Computed values

DFT-PBEsol gives chalcopyrite MgGeAs₂ a formation energy of -0.23 eV per atom.
PBEsol+D3(BJ) gives cubic HgF₂ a mean electron effective mass of 0.28 electron masses.
In the lab, LiBr (Fm-3m) shows a volume of 20.81 Å³/atom (diffraction). PBE+D3(BJ) gives NaCl-type LiBr a volume of 19.7 Å³ per atom.
PET-OMat-S (machine-learned potential) gives Al₃P₂Sb (I-4m2, no. 119) a volume of 23.7 Å³ per atom.
Experimentally, Ge (Fd-3m) has a volume of 22.64 Å³/atom (298 K, diffraction). PBE+D3 gives diamond-cubic Ge (Fd-3m) a volume of 23.9 Å³ per atom.
As measured, unstrained ZrC (Fm-3m) has a resistivity of 42 μΩ cm (298 K). DFT-r2SCAN predicts that rock-salt ZrC (Fm-3m, no. 225) (+0.75% biaxial strain in the (001) plane) has a resistivity at 300 K of 19.2 μΩ cm.
As measured, NaCl (Fm-3m) has a band gap of 8.5 eV. DFT-r2SCAN gives B1 NaCl a computed band gap of 6.02 eV.
DFT-r2SCAN gives MoWN2 (P-6m2) a density of states within about 0.2 eV of the Fermi level of 0.520 states/eV per atom, a mean Fermi velocity of 6.335 10⁵ m/s, a Drude plasma energy (mean over directions) of 7.688 eV, a Drude plasma energy (in the basal plane) of 7.337 eV, a Drude plasma energy (along c) of 8.348 eV and a resistivity times mean free path, ρλ (mean over directions) of 5.639 10⁻¹⁶ Ω m².
DFT (LDA) gives tetragonal CaC₂ a computed band gap of 0.82 eV.
In experiments on unstrained Li2PdO2 (Immm), the volume is 10.41 Å³/atom (diffraction). LAK predicts that Li₂PdO₂ (Immm, no. 71) (-1.5% uniaxial strain along [010]) has a volume of 10.6 Å³ per atom.
Measurements on unstrained TaC (Fm-3m) find a volume of 11.04 Å³/atom (diffraction). SevenNet-l3i5 (machine-learned potential) gives cubic TaC (+1% biaxial strain in the (001) plane) a volume of 11.4 Å³ per atom.
DFT-PBEsol predicts that CaRh₂P₂ (I4/mmm, no. 139) has a resistivity at 300 K of 55.3 μΩ cm.
DFT-r2SCAN predicts that Mg2SnSSe2 (I4mm) has a density of 4.440 g/cm³, a mean distance to the nearest neighbour of 2.643 Å, a lattice constant a of 4.012 Å, a lattice constant c of 16.61 Å and a mean distance from the Mg site to its 6 nearest neighbours of 2.796 Å.
DFT-r2SCAN predicts that rhombohedral Sb (R-3m, no. 166) (at 1 GPa) (remark: doubtful) has a density of states within about 0.2 eV of the Fermi level of 0.098 states/eV per atom.
Measurements on ScSb (Fm-3m) find a volume of 25.05 Å³/atom (diffraction). DFT-r2SCAN gives rock-salt ScSb (Fm-3m, no. 225) a volume of 25.4 Å³ per atom.
DFT-PBEsol predicts that Ba₂SrAl₃Si₃H₃ (R3, no. 146) (remark: doubtful) has a mean electronic relative permittivity of 14.83 and a long-wavelength refractive index (mean over directions) of 3.850.
DFT-PBE gives Zn₂STe (P-4m2, no. 115) (+3.6% biaxial strain in the (001) plane) a hole mass (harmonic mean over directions) of 0.258 m_e.
PBE+D3(BJ) gives 2H-SnS₂ (P-3m1, no. 164) (-1.5% biaxial strain in the (0001) plane) a hole mass (harmonic mean over directions) of 1.044 m_e, a shear modulus (Hill average) of 23.70 GPa, a Young's modulus (Hill average) of 59.12 GPa, an elastic constant C11 of 139.4 GPa and an elastic constant C12 of 37.70 GPa.
DFT-PBEsol gives PbAg₂S₂ (P-3m1, no. 164) a lowest optical phonon at the zone centre (negative if imaginary) of 49.27 cm⁻¹.
AM05 predicts that GaAl₃N₄ (I-42m, no. 121) (remark: doubtful) has a hole mass (harmonic mean over directions) of 0.620 m_e.
DFT-PBEsol predicts that WMo₃ (P4/mmm, no. 123) has a resistivity at 300 K of 6.2 μΩ cm.
DFT-PBEsol gives GaBP₂ (P-4m2, no. 115) a formation energy of -0.20 eV per atom.
PBE+SOC predicts that Ti₂InC MAX phase (at 2.5 GPa) has a density of states within about 0.2 eV of the Fermi level of 0.307 states/eV per atom.
Experimentally, AlCl3 (C2/m) has a volume of 22.09 Å³/atom (diffraction). DFT-PBE gives AlCl3 (R-3c) a volume of 21.2 Å³ per atom.